compound, space group, observed, theory, result
rhombohedral Sr7CaMnTi7O24, "R3m, #160", -, r2SCAN+U, m_n* parallel to the (001) plane 1.7 m₀; effective electron mass in the c direction 1.6 m₀
triclinic RbSbS2, "P-1, #2", RbSbS2 (P1): volume 29.52 Å³/atom (diffraction), r2SCAN+rVV10, average volume per atom 29.3 A^3/atom
tetragonal Ti2Mo, "I4/mmm, #139", -, r2SCAN, net magnetization 0.21 T; spin polarization ratio at the Fermi level 8 %
orthorhombic ErCoSi, "Pnma, #62", -, r2SCAN, shear modulus μ 67.6 GPa; Young's modulus 168 GPa; Poisson coefficient 0.24; density ρ 8.69 g cm⁻³; bulk modulus 106 GPa; elastic anisotropy (universal index) 0.89